Calculated properties

TaNb6 (I4/mmm), (1 0 0) surface, 4.9 Å film; HISS (remark: doubtful: it includes the strain energy of another functional's geometry); surface formation energy 2.47 J/m²
BaMnP2Se8 (P-3), (11-20) surface, 9.1 Å film; r²SCAN+rVV10; magnetic moment 0.25 μ_B/atom
Na3TeH (P63/mmc), As_Te defect, 1 in 6; PBEsol+D3(BJ); calculated maximum bandgap in the neighbourhood of the Fermi energy 1.914 eV; calculated energy separation between the highest filled and lowest empty states 0.000 eV
Y6P5As (C2/m); DFT (r2SCAN); electronic DOS in a window of about ±0.4 eV centered on the Fermi energy 0.086 states/eV per atom
m-LaNbO4, Pd_Nb defect, 1 in 4; DFT (PBEsol) (remark: doubtful); calculated maximum bandgap in the neighbourhood of the Fermi energy 1.154 eV [experiment: LaNbO4 (C2/c): optical gap = 4.35 eV (from a fit that allows for excitons, at an unstated temperature, by diffuse reflectance, on a powder)]
Hf5Zr2C7 (I4/mmm), N substituting for C (next to 2 Hf and 4 Zr), 7.14% N; DFT (r2SCAN); cell length a 3.289 Å; c-axis length 32.59 Å; mean distance between the dopant and its 6 nearest neighbours 2.335 Å; change in average atomic volume -0.543 %
Pd9Al2Bi (P4/mmm); DFT (r2SCAN); cell length a 3.966 Å; c-axis length 11.75 Å
La3Rh2 (R-3), Hf_La defect (4-fold site), 1 in 18; HSE12s; electronic DOS in a window of about ±0.4 eV centered on the Fermi energy 0.676 states/eV per atom
Hf4GePN2 (P-6m2), (11-20) surface, 4.9 Å film; DFT (r2SCAN); electron work function 3.54 eV
CuAg3Hg2Si2Se4Te4 (C2); DFT (r2SCAN); threshold energy for strong absorption (10 per micrometer) 1.634 eV; reflectivity R(λ = 589 nm) 33.63 %; RI at 589 nm 3.314; k (589 nm) 1.166; RI at 193 nm 1.806; k (193 nm) 1.806
FeCoGaSi (F-43m), (110) surface, 3.9 Å film; PBEsol+DMFT; highest long-lived on-site d-electron moment in the paramagnetic (PM) phase 1.514 μ_B; largest unscreened (instantaneous) d-shell local moment 2.121 μ_B; quasiparticle mass renormalization 3.123
Ge3C2 (Imm2), Va_Ge^× defect (next to 2 C), 30-atom cell; DFT (LDA); electronic DOS in a window of about ±0.4 eV centered on the Fermi energy 0.146 states/eV per atom
CaCoMnGe2 (I-4m2), (1 0 0) surface, 7.9 Å film; WC (remark: doubtful: it includes the strain energy of another functional's geometry); surface formation energy 1.65 J/m²
TiWB2 (Amm2), (1 1 0) surface, 5.5 Å film; WC (remark: doubtful: it includes the strain energy of another functional's geometry); surface formation energy 3.63 J/m²
CrMn2Si (P4/mmm), Cr_Mn^× defect, 32-atom cell; DFT (r2SCAN) (remark: doubtful: a missing or small moment may come from starting with too little spin, or none); electronic DOS in a window of about ±0.4 eV centered on the Fermi energy 0.625 states/eV per atom
CsAcS2 (R-3m), (11-20) surface, 6.6 Å film; DFT (PBEsol); calculated minimum direct band gap 1.790 eV
CsMnCl3 (Pm-3m), Va_Cl^× defect, 40-atom cell, from the pure elements; DFT (r2SCAN) (remark: doubtful: it includes the strain energy of another functional's geometry); defect formation enthalpy ΔHf 4.64 eV
SrP2 (P21/c), (0 0 1) surface, 5.9 Å film; hybrid DFT (HSE06) (remark: doubtful: it includes the strain energy of another functional's geometry); surface formation energy 0.56 J/m²
Ba2OsH6 (Fm-3m), (1 1 1) surface, 9.2 Å film; vdW-DF2; surface formation energy 0.52 J/m²
TaW4Mo4 (I4/mmm), (1 0 0) surface, 14.2 Å film; r²SCAN+SOC (remark: doubtful: it includes the strain energy of another functional's geometry); surface formation energy 3.91 J/m²
NbW2MoS8 (Pmm2), Va_S^× defect (site 3 of 4), 24-atom cell; r²SCAN+D3(BJ); mean outward relaxation of the nearest neighbours around the defect -0.060 Å; maximum atomic displacement in the host lattice 0.080 Å
SrY4In5 (P4/mmm), (1 1 0) surface, 10.6 Å film; rev-vdW-DF2; electronic DOS in a window of about ±0.2 eV centered on the Fermi energy 0.741 states/eV per atom
Zn2CdTe3 (Cmc21), H_i^× defect, 36-atom cell, from the pure elements; hybrid DFT (HSE06) (remark: doubtful: it includes the strain energy of another functional's geometry); defect formation enthalpy ΔHf 2.13 eV
ZrCu2Sn (P63/mmc), (10-10) surface, 7.4 Å film; r²SCAN+SOC; electron work function 3.49 eV
RbK2I3 (Immm), Ba_K defect, 1 in 10; PET-MAD-S 1.6 (machine-learned potential); substitution energy -0.78 eV
CaCu2Al, (11-20)-oriented film, about 10 Å thick, with Si for the outermost Al; vdW-DF-cx; electronic DOS in a window of about ±0.2 eV centered on the Fermi energy 0.461 states/eV per atom
ScTaRuFe (F-43m); PET-OMat-S (machine-learned potential); Voigt–Reuss–Hill shear modulus 91.15 GPa; modulus of elasticity (Hill average) 234.3 GPa; C11 342.2 GPa; C12 102.0 GPa; C44 75.70 GPa; Voigt-Reuss-Hill Poisson ratio ν_VRH 0.285
GaP (P42/mnm), (001) surface, 7.7 Å film; hybrid DFT (HSE06); calculated minimum direct band gap 2.374 eV [experiment: bulk GaP (zincblende, F-43m): smallest direct gap = 2.78 eV (300 K, at zone centre)]
MgAl2Se4 (R-3m), sheet, 2 layers; HLE17; VBM depth below vacuum 6.39 eV
GdNiAl (P-62m), (10-10) surface, 17.7 Å film; DFT (r2SCAN); surface formation energy 1.49 J/m²
Mo2ReS4Se2 (Cm), 2D sheet, 1 layer; PET-MAD-S 1.6 (machine-learned potential) (remark: doubtful: it includes the strain energy of another functional's geometry); formation energy per atom -0.72 eV/atom
ScPd5Ag2, (100) film, about 8 Å thick ({110} on the underlying tetragonal axes), with Cu for the outermost Ag; hybrid DFT (HSE06); electronic DOS in a window of about ±0.2 eV centered on the Fermi energy 0.271 states/eV per atom